Simulation summary

Task: estimate the hybrid DFT (HSE06) result for W3Mo6Mn2Cr (space group Imm2).
Answer: volume 14.4 Å³ per atom

Q: What does hybrid DFT (HSE06) give for ScMn2Si2 (space group I4/mmm, No. 139) (remark: doubtful)?
A: The volume is 16.7 Å³ per atom.

Q: What does HSE12s give for RbKSe (space group Pnma, No. 62)?
A: The volume is 36.4 Å³ per atom.

Task: estimate the DFT (r2SCAN) result for HgAl2 (space group Fm-3m, No. 225).
Answer: volume 20.2 Å³ per atom

Q: What does HISS give for Sc6Bi2SbS3 (space group C2/m, No. 12) (-0.8% uniaxial strain along [010])?
A: The volume is 21.4 Å³ per atom.

Task: estimate the r²SCAN+D4 result for Mg4ZnS5 (space group R3m).
Answer: volume 21.8 Å³ per atom

Task: estimate the HSE06+D3(BJ) result for Hf2SnS2Se4 (space group P3m1, No. 156) (-1% uniaxial strain along [11-20]).
Answer: volume 23.0 Å³ per atom

Task: estimate the hybrid DFT (HSE06) result for CdBiS2I (space group C2/m, No. 12).
Answer: volume 27.5 Å³ per atom

Task: estimate the DFT-PBEsol result for Mg2TaN3 (space group C2/c, No. 15).
Answer: volume 12.2 Å³ per atom

Q: What does r²SCAN+D3(BJ) give for Ba2MgSb2 (space group Cmc21, No. 36)?
A: The volume is 38.0 Å³ per atom.

Q: What does DFT (LDA) give for Ti2MoAl (space group Fm-3m, No. 225)?
A: The volume is 15.1 Å³ per atom.

Q: What does PET-OMat-S (machine-learned potential) give for tetragonal Ag2CdI4 (space group I-42m, No. 121) (-1.2% biaxial strain in the (100) plane)?
A: The volume is 40.1 Å³ per atom.

Task: estimate the DFT (r2SCAN) result for Zn4Ag4Ge (space group I4/mmm).
Answer: volume 16.0 Å³ per atom

Task: estimate the DFT (r2SCAN) result for NiAgTe (space group P4/nmm).
Answer: volume 18.6 Å³ per atom

Q: What does hybrid DFT (HSE06) give for Sn3Si2Ge (space group Cm, No. 8)?
A: The volume is 27.5 Å³ per atom.

Task: estimate the DFT-PBEsol result for V3Mo (space group Fm-3m, No. 225).
Answer: volume 13.5 Å³ per atom

As measured, unstrained MoPt2 (Immm) has a volume of 15.06 Å³/atom (diffraction).
Task: estimate the HSEsol+SOC result for MoPt2 (space group Immm) (-2% uniaxial strain along [010]).
Answer: volume 14.5 Å³ per atom

Q: What does DFT-PBEsol give for ScInTe2 (space group P63/mmc, No. 194)?
A: The volume is 29.0 Å³ per atom.

Experiment gives GaAs (F-43m) a volume of 22.59 Å³/atom (diffraction).
Task: estimate the GFN1-xTB (tight binding) result for zinc-blende GaAs (space group F-43m).
Answer: volume 24.1 Å³ per atom

Task: estimate the DFT (r2SCAN) result for AlMo4 (space group I4/m, No. 87).
Answer: volume 15.4 Å³ per atom

Q: What does SCAN+rVV10 give for Mg3Hg4S5Se2 (space group R3m, No. 160)?
A: The volume is 25.1 Å³ per atom.

Task: estimate the MACE-MPA-0 (machine-learned potential) result for ZrAgGa (space group I4mm, No. 107).
Answer: volume 18.4 Å³ per atom

Task: estimate the DFT-PBEsol result for MoNbW2C2 (space group Pm, No. 6).
Answer: volume 12.6 Å³ per atom

Task: estimate the hybrid DFT (HSE06) result for HfVSn (space group I4/mmm, No. 139).
Answer: volume 19.0 Å³ per atom

Task: estimate the DFT (r2SCAN) result for Mg2Co3Ga (space group R-3m) (+2% biaxial strain in the (0001) plane).
Answer: volume 14.4 Å³ per atom

Task: estimate the r²SCAN+D3(BJ) result for In2Ga2S3Se (space group Cm, No. 8) (+1% biaxial strain in the (100) plane).
Answer: volume 25.1 Å³ per atom

Measurements on AuBr3 (P21/c) at ambient pressure find a volume of 30.66 Å³/atom (diffraction).
Task: estimate the DFT (LDA) result for AuBr3 (space group P-1, No. 2) (at 4.5 GPa).
Answer: volume 23.5 Å³ per atom

Q: What does MACE-MPA-0 (machine-learned potential) give for MgAg2TiS4 (space group I-4, No. 82)?
A: The volume is 23.5 Å³ per atom.

Task: estimate the PET-MAD-S 1.6 (machine-learned potential) result for Ru3Al5 (space group P2/m, No. 10).
Answer: volume 15.4 Å³ per atom

Q: What does DFT-PBEsol give for ordered SrSe0.5Te0.5 (space group R-3m, No. 166)?
A: The volume is 32.8 Å³ per atom.

Task: estimate the r²SCAN+SOC result for Rb4SnP2 (space group R-3m, No. 166).
Answer: volume 41.4 Å³ per atom

Q: What does hybrid DFT (HSE06) give for BaPtIrGe2 (space group I-4m2, No. 119)?
A: The volume is 21.8 Å³ per atom.